Computed values

When Co3MnSe4 (space group P-43m) is calculated with r2SCAN+U and PBEsol+U, the electronic dielectric constant is 8.78, the ionic permittivity is 1.79, the refr. index is 2.96, the birefringence Δn is 0.000, the normal-incidence reflectivity from ε_∞ is 0.245 and the electronic part of the polarisability (α_el) is 32.3 Å³ per formula unit.

When ScNbO4 (space group #88) is calculated with DFT-r2SCAN, the electronic dielectric constant is 5.17, the ionic permittivity is 27.5, the refr. index is 2.27, the birefringence Δn is 0.130, the normal-incidence reflectivity from ε_∞ is 0.151 and the electronic part of the polarisability (α_el) is 9.10 Å³ per formula unit.

When PbSnTe2 (space group #160) is calculated with DFT-HSE06, the electronic dielectric constant is 18.7, the refr. index is 4.33, the birefringence Δn is 0.353, the normal-incidence reflectivity from ε_∞ is 0.390 and the electronic part of the polarisability (α_el) is 27.9 Å³ per formula unit. In the lab, Pb0.50Sn0.50Te (alloy, Fm-3m) shows an electronic permittivity of 39.3 (4.5e+20 carriers per cm³, 300 K, p-type, infrared reflectivity).

When Ca3CuIrO6 (space group #15) is calculated with DFT-HSE06, the electronic dielectric constant is 4.48, the refr. index is 2.12, the birefringence Δn is 0.230, the normal-incidence reflectivity from ε_∞ is 0.128 and the electronic part of the polarisability (α_el) is 17.3 Å³ per formula unit.

We ran DFT-HSE06 on SrLaMnN4 (space group P21/m) and found that its electronic dielectric constant is 5.48, its refr. index is 2.34, its birefringence Δn is 0.223, its normal-incidence reflectivity from ε_∞ is 0.161 and its electronic part of the polarisability (α_el) is 15.7 Å³ per formula unit.

We ran DFT-HSE06 on Sr2OTe (space group #129) and found that its electronic dielectric constant is 4.69, its refr. index is 2.17, its birefringence Δn is 0.085, its normal-incidence reflectivity from ε_∞ is 0.136 and its electronic part of the polarisability (α_el) is 14.1 Å³ per formula unit.

When MgSc2F8 (space group #12) is calculated with DFT-r2SCAN, the electronic dielectric constant is 2.35, the ionic permittivity is 5.44, the refr. index is 1.53, the birefringence Δn is 0.092, the normal-incidence reflectivity from ε_∞ is 0.044 and the electronic part of the polarisability (α_el) is 9.60 Å³ per formula unit.

We ran DFT-HSE06 on EuYSi4N7 (space group #186) and found that its electronic dielectric constant is 4.79, its refr. index is 2.19, its birefringence Δn is 0.002, its normal-incidence reflectivity from ε_∞ is 0.139 and its electronic part of the polarisability (α_el) is 20.4 Å³ per formula unit.

When AgVTeO6 (space group #163) is calculated with DFT-r2SCAN (remark: has imaginary modes), the electronic dielectric constant is 8.12, the refr. index is 2.85, the birefringence Δn is 0.409, the normal-incidence reflectivity from ε_∞ is 0.231, the electronic part of the polarisability (α_el) is 19.0 Å³ per formula unit and the highest LO frequency of the IR-active modes is 691 cm-1.

We ran r2SCAN+rVV10 and HSE06 on C22H24CuN4O4 (space group P-1) and found that its electronic dielectric constant is 2.69, its ionic permittivity is 0.62, its refr. index is 1.64, its birefringence Δn is 0.226, its normal-incidence reflectivity from ε_∞ is 0.059 and its electronic part of the polarisability (α_el) is 42.8 Å³ per formula unit.

When SnGe2Se3 (space group P3m1) is calculated with DFT-HSE06, the electronic dielectric constant is 24.0, the refr. index is 4.90, the birefringence Δn is 0.163, the normal-incidence reflectivity from ε_∞ is 0.437 and the electronic part of the polarisability (α_el) is 30.8 Å³ per formula unit.

When C4H2N5O6Rb (space group #7) is calculated with DFT-HSE06, the electronic dielectric constant is 2.67, the refr. index is 1.63, the birefringence Δn is 0.175, the normal-incidence reflectivity from ε_∞ is 0.058 and the electronic part of the polarisability (α_el) is 18.0 Å³ per formula unit.

When Al3CrO6 (space group #7) is calculated with DFT-HSE06, the electronic dielectric constant is 3.56, the refr. index is 1.89, the birefringence Δn is 0.026, the normal-incidence reflectivity from ε_∞ is 0.094 and the electronic part of the polarisability (α_el) is 9.69 Å³ per formula unit.

When AgCuGa2Te2Se2 (space group #5) is calculated with r2SCAN and r2SCAN+rVV10, the electronic dielectric constant is 10.0, the ionic permittivity is 2.37, the refr. index is 3.16, the birefringence Δn is 0.051, the normal-incidence reflectivity from ε_∞ is 0.270 and the electronic part of the polarisability (α_el) is 36.8 Å³ per formula unit.

When KPrP4O12 (space group #4) is calculated with DFT-r2SCAN, the electronic dielectric constant is 2.56, the ionic permittivity is 3.86, the refr. index is 1.60, the birefringence Δn is 0.017, the normal-incidence reflectivity from ε_∞ is 0.053 and the electronic part of the polarisability (α_el) is 20.5 Å³ per formula unit.

We ran r2SCAN and r2SCAN+rVV10 on BaSrMgBi2 (space group #36) and found that its electronic dielectric constant is 10.2, its ionic permittivity is 6.76, its refr. index is 3.20, its birefringence Δn is 0.046, its normal-incidence reflectivity from ε_∞ is 0.274 and its electronic part of the polarisability (α_el) is 33.3 Å³ per formula unit.

We ran DFT-HSE06 on BaMnO3 (space group P63cm) and found that its electronic dielectric constant is 4.52, its refr. index is 2.13, its birefringence Δn is 0.494, its normal-incidence reflectivity from ε_∞ is 0.130 and its electronic part of the polarisability (α_el) is 8.89 Å³ per formula unit.

We ran DFT-r2SCAN on tetragonal YOF (remark: has imaginary modes) and found that its electronic dielectric constant is 3.18, its refr. index is 1.78, its birefringence Δn is 0.094, its normal-incidence reflectivity from ε_∞ is 0.079, its electronic part of the polarisability (α_el) is 4.13 Å³ per formula unit and its highest LO frequency of the IR-active modes is 626 cm-1. Experiment gives YOF (P4/nmm) a refractive index of 1.682 (tetragonal, at 589 nm, least principal value).

We ran DFT-r2SCAN on LiNdGeO4 (space group #60) and found that its electronic dielectric constant is 3.69, its ionic permittivity is 9.78, its refr. index is 1.92, its birefringence Δn is 0.012, its normal-incidence reflectivity from ε_∞ is 0.099 and its electronic part of the polarisability (α_el) is 9.31 Å³ per formula unit.

When MgCd2ZnO4 (space group #74) is calculated with DFT-HSE06, the electronic dielectric constant is 4.44, the refr. index is 2.11, the birefringence Δn is 0.001, the normal-incidence reflectivity from ε_∞ is 0.127 and the electronic part of the polarisability (α_el) is 11.5 Å³ per formula unit.

When mikasaite (Fe2(SO4)3) is calculated with DFT-HSE06, the electronic dielectric constant is 3.07, the refr. index is 1.75, the birefringence Δn is 0.004, the normal-incidence reflectivity from ε_∞ is 0.075 and the electronic part of the polarisability (α_el) is 21.5 Å³ per formula unit. As measured, it has a refractive index of 1.775 (powder, at 589 nm).

We ran r2SCAN+U and HSE06 on MnSO4 (space group #62) and found that its electronic dielectric constant is 2.70, its ionic permittivity is 6.92, its refr. index is 1.64, its birefringence Δn is 0.008, its normal-incidence reflectivity from ε_∞ is 0.059 and its electronic part of the polarisability (α_el) is 6.43 Å³ per formula unit.

When Sr3Bi2Se6 (space group #166) is calculated with r2SCAN and r2SCAN+rVV10, the electronic dielectric constant is 8.28, the ionic permittivity is 20.2, the refr. index is 2.88, the birefringence Δn is 0.504, the normal-incidence reflectivity from ε_∞ is 0.234 and the electronic part of the polarisability (α_el) is 55.4 Å³ per formula unit.

We ran DFT-r2SCAN on NaLa(SO4)2·H2O (space group #152) (remark: has imaginary modes) and found that its electronic dielectric constant is 2.55, its refr. index is 1.60, its birefringence Δn is 0.048, its normal-incidence reflectivity from ε_∞ is 0.053, its electronic part of the polarisability (α_el) is 15.2 Å³ per formula unit and its highest LO frequency of the IR-active modes is 3783 cm-1. In the lab, it shows a refractive index of 1.564 (single crystal, at 589 nm, in the basal plane).